DFT results

According to PBE, the (100) surface plane of Co3Pd [Imm2, No. 44] (5.1 Å thick) has a vacuum work function of 4.11 eV.

At the EAM (force field) level, Fe2CoNi [P4/mmm, No. 123] shows a B_0 of 157 GPa.

As measured, PbS (Fm-3m) has a band gap of 0.42 eV (NaCl type, 300 K, direct). At the SCAN level, rock-salt lead(II) sulfide shows a calculated bandgap of 0.61 eV.

When Ge2SSe (alloy, Pnma) is measured, the ionisation energy is 5.6 eV (XPS). At the HSE06@PBE level, a two-dimensional (2D) nanosheet of Ge2SSe [P2_1/m, No. 11] (3 monolayers) shows an ionisation energy of 4.92 eV.

According to HSEsol, the (100) surface plane of Hg2ZnSeTe2 [Imm2, No. 44] (6.6 Å thick) has an EA of 4.08 eV.

In experiments on TiO2 (rutile, P42/mnm), the mean surface energy is 2.2 J/m² (anhydrous surface). At the PBEsol level, the (100) surface plane of rutile titanium dioxide [P4_2/mnm, No. 136] (9.2 Å thick) shows an E_surf of 0.81 J/m2.

At the RPBE level, AlIn3O6 [R3] (remark: doubtful) shows a m_h* (harmonic average over directions) of 2.357 m_e.

At the PBEsol level, a neutral aluminum vacancy (next to 1 As and 3 Sb) in Ga2Al2As3Sb [R3m, No. 160] (simulation box of 32 atoms) (remark: doubtful) shows a net spin magnetization integrated over the cell of 0.155 Bohr magnetons and a largest atomic spin magnetic moment of 0.058 Bohr magnetons.

As measured, MnPSe3 (R-3) has an ordered moment of 4.67 μB (for Mn, give or take 0.15, at 15 K, by neutron total scattering, on a powder). According to r2SCAN+rVV10, manganese phosphorus triselenide [C2/m, No. 12] (remark: not the ground state) has a largest atomic spin magnetic moment of 4.428 Bohr magnetons.

According to PBEsol, the (110) surface plane of B2 PdAl (10.8 Å thick) has a calculated bandgap of 0.00 eV.

According to PW91, the (110) surface plane of L10 TiGa (9.8 Å thick) has an electronic DOS in a window of about ±0.2 eV centered on the Fermi energy of 0.808 states/eV per atom.

As measured, SiO2 (amorphous) has an ionisation energy of 9.4 eV. According to rev-vdW-DF2, the (110) surface plane of silica [C222_1, No. 20] (4.3 Å thick) has an ionisation energy of 8.50 eV.

At the PBEsol level, a neutral carbon vacancy (next to 2 Hf and 4 Ta) in tetratantalum hafnium pentacarbide [C2/m, No. 12] (simulation box of 30 atoms) shows an average displacement of first-nearest-neighbor atoms away from the defect site of 0.079 angstrom and a largest atomic shift in the host crystal of 0.106 angstrom.

According to PBE, Ta3AlC2 MAX phase has an electronic DOS in a window of about ±0.4 eV centered on the Fermi energy of 0.196 states/eV per atom.

According to PBEsol, the (001) surface plane of monoclinic hafnia (5.2 Å thick) (remark: doubtful: the cells may differ in a second way, such as a distortion that only some of them made, so their differences needn't come from the stated change) has an ionisation energy of 7.16 eV.

At the PBEsol level, a neutral zirconium vacancy (site 1 of 2) in Hf2Zr3N5 [C2/m, No. 12] (simulation box of 30 atoms) shows an average displacement of first-nearest-neighbor atoms away from the defect site of 0.076 angstrom and a largest atomic shift in the host crystal of 0.105 angstrom.

According to PBE, the (110) surface of LiCoO2 [P4/mmm] (6.3 Å film) has a mean nearest-neighbor separation of 1.893 angstrom, a film thickness (nucleus to nucleus) of 4.601 angstrom and a minimum nearest-neighbour distance of 1.888 angstrom.

At the PBEsol level, the (100) surface plane of tungsten diarsenide [C2/m, No. 12] (4.0 Å thick) (remark: doubtful: it includes the strain energy of another functional's geometry) shows an E_surf of 1.38 J/m2.

According to r2SCAN, arsenic-site silicon (site 2 of 2) in TiP-type zirconium monoarsenide [P6_3/mmc, No. 194] (substituted fraction x = 1/16) has an electronic DOS in a window of about ±0.4 eV centered on the Fermi energy of 0.350 states/eV per atom.

According to PBEsol, the (100) surface of orthorhombic MgGeN2 [Pna21] (5.5 Å film) has an E_surf of 1.64 J/m2.

According to PBEsol, the (11-20) surface plane of ScAlN2 [P3m1, No. 156] (8.3 Å thick) has an E_surf of 1.59 J/m2.

When GaN (wurtzite, P63mc) is measured, the electron affinity is 4.1 eV (298 K). According to PBE0@PBE, the (110) surface plane of cubic gallium nitride (4.8 Å thick) has an EA of 3.71 eV.

At the PBE+D3(BJ) level, a two-dimensional (2D) nanosheet of indium monosulfide [P6_3/mmc, No. 194] (layer number N = 1) shows a mean nearest-neighbor separation of 2.533 angstrom, a height difference Δz between the highest and lowest atoms of 5.190 angstrom and a unit-cell parameter a of 3.867 angstrom.

At the PBE+D3(BJ) level, the (010) surface of AgAlSSe [Cc] (12.5 Å film) shows an ionisation energy of 5.78 eV.